At the optB88-vdW level, ZrNiCuAl [No. 187] shows a cell volume per atom of 15.1 Å³/atom.
According to DFT-r2SCAN, AgCuGa2Te2S2 [No. 5] has a cell volume per atom of 24.0 Å³/atom.
At the SOGGA level, CuAlCl4 [I-4] shows a cell volume per atom of 24.3 Å³/atom. In experiments on CuAlCl4 (Pna21), the volume is 25.06 Å³/atom (293 K, diffraction).
According to DFT (LDA), Fe7Mn [No. 229] has a cell volume per atom of 10.4 Å³/atom.
At the DFT (LDA) level, Cu2In2TeS3 [C2] shows a cell volume per atom of 22.0 Å³/atom.
At the DFT-HSE06 level, Ta2Pt3 [No. 139] shows a cell volume per atom of 16.4 Å³/atom.
At the r2SCAN+rVV10 level, Ta2VGe6 [C222] shows a cell volume per atom of 15.5 Å³/atom.
At the MS2 level, GaAlB2P4 [No. 38] shows a cell volume per atom of 15.8 Å³/atom.
At the optB88-vdW level, β-MgAgSb [P4/nmm] shows a cell volume per atom of 22.6 Å³/atom. Experiment gives MgAgSb (I-4c2) a volume of 22.27 Å³/atom (diffraction).
At the DFT-PBEsol level, SrInAs [P3m1] shows a cell volume per atom of 29.2 Å³/atom.
According to optPBE-vdW, MgCdSeTe [I212121] has a cell volume per atom of 31.8 Å³/atom.
At the DFT-r2SCAN level, Li2MgGeSe4 [No. 82] shows a cell volume per atom of 24.4 Å³/atom.
At the DFT-r2SCAN level, HgIn2Se4 [No. 111] shows a cell volume per atom of 29.4 Å³/atom. Experimentally, HgIn2Se4 (I-4) has a volume of 28.00 Å³/atom (diffraction).
At the vdW-DF3-opt1 level, Hf3LiAl2 [No. 123] shows a cell volume per atom of 18.4 Å³/atom.
According to DFT-HSE06, FrCsRhF5 [No. 47] has a cell volume per atom of 23.1 Å³/atom.
According to OFR2, MgCdTeS [No. 8] has a cell volume per atom of 27.9 Å³/atom.
At the DFT-HSE06 level, CsRbK2ZnAs2 [No. 160] shows a cell volume per atom of 41.0 Å³/atom.
According to r2SCAN-L, C11b Zr2Pd has a cell volume per atom of 20.2 Å³/atom. Measurements on it find a volume of 19.87 Å³/atom (diffraction).
At the PET-OMAD-S (machine-learned potential) level, Ga5N4As [I-4m2] shows a cell volume per atom of 13.2 Å³/atom.
At the PET-OMAD-S (machine-learned potential) level, Cd4PbSTe4 [No. 160] shows a cell volume per atom of 34.1 Å³/atom.
According to DFT (LDA), HfTiZnCu [P4mm] has a cell volume per atom of 15.2 Å³/atom.
According to DFT-r2SCAN, MoCo4Al3 [No. 123] has a cell volume per atom of 12.0 Å³/atom.
According to DFT-PBEsol, Al3P2As [No. 44] has a cell volume per atom of 21.3 Å³/atom.
According to DFT (LDA), CdCN2 [R-3m] has a cell volume per atom of 12.6 Å³/atom. Measurements on it find a volume of 13.10 Å³/atom (diffraction).
According to r2SCAN+rVV10, W4Se5Te3 [No. 156] has a cell volume per atom of 22.4 Å³/atom.
At the DFT-PBEsol level, SrCaAu2P2 [No. 164] shows a cell volume per atom of 21.3 Å³/atom.
At the rev-vdW-DF2 level, PtPdSe4 [No. 2] shows a cell volume per atom of 20.7 Å³/atom.
At the DFT-PBEsol level, Ba4Mg2CuAuSn4 [Imm2] shows a cell volume per atom of 31.6 Å³/atom.
At the DFT-PBEsol level, Fr2CsAgF6 [No. 225] shows a cell volume per atom of 22.1 Å³/atom.
According to optPBE-vdW, rock-salt BaPo has a cell volume per atom of 46.9 Å³/atom.
At the DFT-PBEsol level, TaNb3Mo4 [No. 25] shows a cell volume per atom of 16.7 Å³/atom.
At the HISS+SOC level, Ba4BiAsO8 [No. 65] (+1.5% uniaxial strain along [100]) shows a cell volume per atom of 16.5 Å³/atom.